Computed values

With DFT-HSE06, we obtain for S on the Br site (5-fold site) in tetragonal HfRb2ClBr5 [I4mm, no. 107] (1 of 20 replaced) a lattice constant a of 7.792 Å, a c of 10.60 Å, a ⟨d_NN⟩ at the dopant site of 2.447 Å and a per-atom volume change ΔV/V_0 of 1.375 %.

Calculations on Zn substituting for Cu in LaCu2Sb2S2O4 [Fmmm] (1 in 6) with r2SCAN+rVV10 yield a lattice constant a of 5.417 Å, a unit-cell edge length b of 5.415 Å, a c of 23.82 Å, an average distance from the impurity site to the 4 nearest atoms of 2.364 Å and a per-atom volume change ΔV/V_0 of 0.797 %.

With DFT-r2SCAN, we obtain for K on the Mo site (site 1 of 2) in hexagonal molybdenum mononitride [P6_3/mmc, no. 194] (1 of 16 replaced) a lattice constant a of 2.870 Å, a c of 11.45 Å, an average distance from the impurity site to the 6 nearest atoms of 2.364 Å and a per-atom volume change ΔV/V_0 of 2.197 %.

Calculations on Sn on the As site (site 2 of 4) in tetragonal ordered GaAs0.625Sb0.375 [P-4, no. 81] (1 of 10 replaced) with DFT-r2SCAN yield a lattice constant a of 5.862 Å, a c of 11.77 Å, an average distance from the impurity site to the 4 nearest atoms of 2.616 Å and a per-atom volume change ΔV/V_0 of 1.453 %.

With DFT-HSE06, we obtain for Rh substituting for Zr in ZrO2 [P42/nmc] (1 in 16) a lattice constant a of 3.588 Å, a c of 5.222 Å, an average distance from the impurity site to the 4 nearest atoms of 1.969 Å and a per-atom volume change ΔV/V_0 of 0.361 %.

With DFT-r2SCAN, we obtain for Ag on the Pd site (site 2 of 2) in orthorhombic Pd3BaGe [Imma, no. 74] (1 of 18 replaced) a lattice constant a of 5.797 Å, a unit-cell edge length b of 9.449 Å, a c of 8.027 Å, an average distance from the impurity site to the 6 nearest atoms of 2.758 Å and a per-atom volume change ΔV/V_0 of 0.897 %.

Calculations on Pb substituting for Ga (6-fold site) in Ca2Ga2O5 [Ima2] (1 in 8) with DFT-r2SCAN yield a lattice constant a of 14.53 Å, a unit-cell edge length b of 5.743 Å, a c of 5.476 Å, an average distance from the impurity site to the 6 nearest atoms of 2.244 Å and a per-atom volume change ΔV/V_0 of 5.118 %.

Calculations on Zn on the Au site (6-fold site) in rhombohedral Au4PdY [R3m, no. 160] (1 of 16 replaced) with DFT-r2SCAN yield a lattice constant a of 5.410 Å, a c of 13.26 Å, an average distance from the impurity site to the 6 nearest atoms of 2.583 Å and a per-atom volume change ΔV/V_0 of -1.107 %.

Experimentally, Mo3Mg2O8 (P63mc) has a = 5.763, c = 9.877 Å (293 K, diffraction). With DFT-r2SCAN, we obtain for hexagonal Mo3Mg2O8 [P6_3mc, no. 186] (remark: doubtful: this method may have relaxed the cell to another structure than the given one) a lattice constant a of 5.759 Å and a c of 10.32 Å.

Calculations on Ta substituting for Ti in Ti4CrGa3 [I4/mmm] (1 in 16) with DFT-r2SCAN yield a lattice constant a of 4.195 Å, a c of 13.70 Å, an average distance from the impurity site to the 14 nearest atoms of 2.902 Å and a per-atom volume change ΔV/V_0 of 0.380 %.

Calculations on Li2BaNb2O7 [I4/mmm] with DFT-PBEsol yield a lattice constant a of 3.984 Å and a c of 17.96 Å.

With DFT-r2SCAN, we obtain for Na on the Ga site in gallium monoarsenide (1 of 16 replaced) a lattice constant a of 5.703 Å, an average distance from the impurity site to the 4 nearest atoms of 2.683 Å and a per-atom volume change ΔV/V_0 of 1.962 %.